triclinic AgTiF6 (P-1, No. 2)
functional: DFT (r2SCAN)
average volume per atom: 13.8 Å3/atom
experiment: volume = 14.10 Å³/atom (diffraction)